DFT-PBE run on TiB [Pnma] finished: volume = 10.7 Å³/atom; vs experiment: volume 10.67 Å³/atom (diffraction)
DFT-PBEsol run on fcc calcium metal finished: volume = 40.6 Å³/atom; vs experiment: volume 43.63 Å³/atom (299 K, diffraction)
DFT-PBEsol run on Fe₂SnSi [P-6m2] finished: volume = 14.9 Å³/atom
DFT-PBEsol run on CsCl-type rubidium bromide finished: volume = 34.1 Å³/atom; vs experiment: RbBr (Fm-3m): volume 40.65 Å³/atom (diffraction)
WC run on zinc monoxide [F-43m] finished: volume = 11.8 Å³/atom; vs experiment: ZnO (P63mc): volume 11.80 Å³/atom (diffraction)
DFT-PBEsol run on Ta₃Si₂Ge₄ [C2] finished: volume = 15.3 Å³/atom
SCC-DFTB (tight binding) run on hcp Ag [P63/mmc] finished: volume = 19.3 Å³/atom; vs experiment: volume 17.81 Å³/atom (diffraction)
DFT-PBE run on hafnium titanate [I-4m2] finished: volume = 12.9 Å³/atom
DFT-PBEsol run on CsRbSn₄Cl₅Br₅ [P1] finished: volume = 30.1 Å³/atom
DFT-r2SCAN run on AlHfZrNbO₈ [I-4] finished: volume = 10.5 Å³/atom
DFT-PBEsol run on MgZnCdO₃ [Cm] finished: volume = 13.2 Å³/atom
MACE-MPA-0 (machine-learned potential) run on Ti₂N₂O [Cmc2₁] finished: volume = 16.9 Å³/atom
DFT-PBE run on MoReS₂Te₂ [Imm2] finished: volume = 22.4 Å³/atom
DFT-PBEsol run on InGaAl₂O₆ [R3] finished: volume = 9.7 Å³/atom
DFT-PBEsol run on monoclinic disilver carbonate finished: volume = 12.3 Å³/atom; vs experiment: volume 12.57 Å³/atom (diffraction)
DFT-PBEsol run on Heusler Co₂ZnGe finished: volume = 11.4 Å³/atom
DFT-PBE run on SiSe2 [I-42d] finished: volume = 27.4 Å³/atom; vs experiment: SiSe2 (Ibam): volume 28.25 Å³/atom (diffraction)
SevenNet-l3i5 (machine-learned potential) run on ZnCdRh4O8 [F-43m] finished: volume = 12.2 Å³/atom
PET-OMAD-S (machine-learned potential) run on W2MoGe2Si4 [Imm2] finished: volume = 13.8 Å³/atom
PET-MAD-S 1.6 (machine-learned potential) run on ZrTa₂ [I4/mmm] finished: volume = 19.8 Å³/atom
DFT-PBEsol run on Mo₃CrN₄ [P-6m2] finished: volume = 9.3 Å³/atom
DFT-PBEsol run on Co₂NiSi₆ [P-3m1] finished: volume = 12.6 Å³/atom
DFT-PBE run on Zn₂HfGeO₆ [R3] finished: volume = 10.9 Å³/atom
vdW-DF-cx run on YAgW2O8 [C2/m] finished: volume = 12.6 Å³/atom
DFT-PBE run on NiCr₂Te₄ [C2/m] finished: volume = 22.6 Å³/atom
PET-OMAD-S (machine-learned potential) run on TiMoN₂ [P-6m2] finished: volume = 9.6 Å³/atom
PBE+D3(BJ) run on SnSSe [P3m1] finished: volume = 24.1 Å³/atom
DFT-PBE run on CdSnP2 [R3m] finished: volume = 26.5 Å³/atom
PBE+D3(BJ) run on Ba2LaSbO6 [C2/m] finished: volume = 16.5 Å³/atom
DFT-PBEsol run on HfTiZr₂O₈ [C222] finished: volume = 13.4 Å³/atom
DFT-PBE run on Fe2CoPt3Ni2 [R3m] finished: volume = 13.3 Å³/atom
DFT-PBEsol run on PbZnO₂ [P3₁21] finished: volume = 15.5 Å³/atom